Computed values

* ordered Ta0.5Nb0.5N in Imm2, +3% [001] uniaxial strain: MACE-MPA-0 (machine-learned potential) E_strain 15.38 meV atom⁻¹, σ (uniaxial, tension positive) 14.94 GPa
* TaNb2WC4 in Pmm2, biaxially strained by +3% in the (001) plane: DFT-PBEsol atomic volume 11 Å³ per atom
* ordered HgS0.75Te0.25 in P3m1: PET-MAD-S 1.6 (machine-learned potential) formation energy from the elements -0.2 eV atom⁻¹
* OsMnCoSi in F-43m: DFT-PBEsol DOS within ~0.2 eV of E_F 0.584 states/eV per atom, Fermi-surface average of v_F 2.007 10⁵ m/s, spin polarization near the Fermi level 98.30 %, polycrystalline shear modulus in the Voigt-Reuss-Hill approximation 106.9 GPa, polycrystalline Young's modulus (Hill) 283.6 GPa, elastic modulus C11 364.8 GPa
* TaInS2 in P63/mmc: DFT-PBE atomic volume 22 Å³ per atom
* BeSO4 (anhydrous beryllium sulfate) in F-43m: DFT-PBE calculated energy band gap 6.1 eV
* Fe3Ge in Pm-3m: PET-OMat-S (machine-learned potential) atomic volume 12 Å³ per atom [expt.: Fe3Ge (P63/mmc): volume = 12.21 Å³/atom (diffraction)]
* NiO (nickel monoxide) in Fm-3m, biaxially strained by -1.2% in the (001) plane: WC (remark: not the ground state; doubtful) DOS within ~0.2 eV of E_F 0.631 states/eV per atom, Fermi-surface average of v_F 3.093 10⁵ m/s, max. atomic spin moment m_s 1.375 Bohr magnetons [expt.: unstrained NiO (Fm-3m): ordered moment = 2.2 μB (for Ni, 300 K, magnetic X-ray scattering)]
* ordered Na2S0.5Se0.5 in P4/mmm, biaxially strained by -1% in the (001) plane: r2SCAN+D3(BJ) calculated minimum direct band gap 2.910 eV
* ZrTaNb4N6 in P3m1: DFT-PBE DOS within ~0.4 eV of E_F 0.246 states/eV per atom
* HfTaC2 in R-3m: TPSS atomic volume 12 Å³ per atom
* Pb3F5I in Cmc2_1, +1.2% [010]/[100] shear strain: DFT-r2SCAN directionally averaged hole effective mass (harmonic mean) 1.611 m_e, E_strain -0.010 meV atom⁻¹, σ_shear 0.030 GPa
* Y2BAlN4 in Pmm2: DFT-PBE density 4.464 g cm⁻³, mean distance to the closest neighbouring atom 1.848 angstrom, unit-cell parameter a 3.315 angstrom, unit cell dimension b 4.878 angstrom, lattice constant c 6.249 angstrom, mean B-site bond distance (CN = 3) 1.733 angstrom
* rock-salt LiCl in Fm-3m, -1% biaxial strain in the (110) plane: DFT-PBEsol lowest Γ-point phonon frequency excluding acoustic modes (imaginary reported as negative) 211.3 cm-1, average electronic part of the relative permittivity 3.102, mean long-wavelength refractive index 1.761 [expt.: unstrained LiCl (Fm-3m): electronic permittivity = 2.78, refractive index = 1.662 (at 589.3 nm, immersion method)]
* PbHgF3 in R3c: DFT-PBEsol unit-cell parameter a 6.656 angstrom, lattice constant c 13.42 angstrom, density 8.994 g cm⁻³, mean distance to the closest neighbouring atom 2.416 angstrom
* Li2ZnOSe in P4/mmm: MACE-MPA-0 (machine-learned potential) elastic modulus C44 50.20 GPa